Simulation summary

When Be24HfMn (C2/m) is calculated with DFT (PBEsol) (remark: doubtful: it includes the strain energy of another functional's geometry), the heat of formation is -0.1 eV per atom. We ran MACE-MPA-0 (machine-learned potential) on MgHfZrO5 (Amm2) and found that its heat of formation is -3.4 eV per atom. We ran DFT (PBEsol) on Ti3Mo3C4Si2 (P3m1) and found that its heat of formation is -0.5 eV per atom. When Mg2ZnHgSTe3 (Pmm2) is calculated with DFT-LDA, the heat of formation is -0.6 eV per atom. We ran DFT-LDA on Al2AsP (P3m1) and found that its heat of formation is -0.5 eV per atom. When Cd8Zn4Se5S3Te4 (P1) is calculated with DFT (PBEsol), the heat of formation is -0.5 eV per atom. When Co2ZrSi2 (I4/mmm) is calculated with MACE-MPA-0 (machine-learned potential), the heat of formation is -0.8 eV per atom. When La2Zn6Sn2Ge (Amm2) is calculated with r2SCAN meta-GGA, the heat of formation is -0.4 eV per atom. When TiVSi4 (F222) is calculated with DFT (PBEsol), the heat of formation is -0.6 eV per atom. We ran DFT (PBEsol) on Mg2GeSiN4 (Pc) and found that its heat of formation is -1.0 eV per atom. We ran PBE+rVV10L on Nb2VCN2 (I4/mmm) and found that its heat of formation is -0.9 eV per atom. We ran DFT (PBE) on spinel MgRh2O4 (Fd-3m) and found that its heat of formation is -1.3 eV per atom. We ran revPBE on Hf2Sn2S3Te4Se (Pm) (remark: doubtful: it includes the strain energy of another functional's geometry) and found that its heat of formation is -0.6 eV per atom. We ran PBE+D3(BJ) on a 2D sheet of GdYBr6 (C2) (1L) and found that its heat of formation is -2.1 eV per atom. We ran PET-OMAD-S (machine-learned potential) on zinc blende InP and found that its heat of formation is -0.2 eV per atom. Experimentally, it has a formation enthalpy of -88.7 kJ/mol (298 K). We ran RPBE on CdZnAlGa3O8 (Cm) (remark: doubtful: it includes the strain energy of another functional's geometry) and found that its heat of formation is -1.6 eV per atom. We ran DFT (PBE) on NiCu4 (C2/m) and found that its heat of formation is 0.0 eV per atom. When spinel MgFe2O4 is calculated with r2SCAN meta-GGA (remark: not the ground state; doubtful: it includes the strain energy of another functional's geometry), the heat of formation is -2.0 eV per atom. Experiment gives it a formation enthalpy of -2.1135 eV/atom (magnesioferrite, inverse spinel, 298 K). When Nb6GaGe (Pm-3) is calculated with DFT-LDA, the heat of formation is -0.3 eV per atom. We ran DFT (PBEsol) on Mn2Fe2Co10NiPd (I4/mmm) and found that its heat of formation is 0.1 eV per atom. We ran MS2 on alpha-cristobalite SiO2 (P4_12_12) (remark: doubtful: it includes the strain energy of another functional's geometry) and found that its heat of formation is -2.9 eV per atom. Experiment gives it a formation enthalpy of -906 kJ/mol (α-cristobalite, 298 K). We ran BLYP on NaTaO3 (R-3) and found that its heat of formation is -2.9 eV per atom. As measured, NaTaO3 (orthorhombic perovskite, Pnma) has a formation enthalpy of -1378 kJ/mol (powder, 298 K, oxide melt solution calorimetry with thermochemical cycle). We ran DFT (PBE) on MoCrAl (I4mm) (remark: doubtful: it includes the strain energy of another functional's geometry) and found that its heat of formation is -0.1 eV per atom. When Li3AlGa2O6 (C2/m) is calculated with DFT (PBEsol), the heat of formation is -2.2 eV per atom. When a sheet of Cr2Br3Cl3 is calculated with PET-OMat-S (machine-learned potential), the heat of formation is -1.2 eV per atom. We ran MACE-MPA-0+D3(BJ) (machine-learned potential) on ZrTiP2Cl2 (Pm) and found that its heat of formation is -1.1 eV per atom. We ran SevenNet-l3i5+D3(BJ) (machine-learned potential) on Cs2CdSe2O6 (R-3m) and found that its heat of formation is -1.3 eV per atom. We ran rev-vdW-DF2 on WMo3Pt2Ag2 (Pm) (remark: doubtful: it includes the strain energy of another functional's geometry) and found that its heat of formation is 0.2 eV per atom. We ran r2SCAN meta-GGA on InCl (Cmcm) and found that its heat of formation is -1.0 eV per atom. Experimentally, InCl (P213) has a formation enthalpy of -186 kJ/mol, or -0.964 eV/atom (298 K). When PdNiSi2 (P21) is calculated with PET-OMat-S (machine-learned potential), the heat of formation is -0.3 eV per atom. We ran PET-OMat-S (machine-learned potential) on K4HgP2 (R-3m) and found that its heat of formation is -0.4 eV per atom. When Hf2ZrS6 (C2/m) is calculated with DFT (PBEsol) (remark: doubtful: it includes the strain energy of another functional's geometry), the heat of formation is -1.6 eV per atom.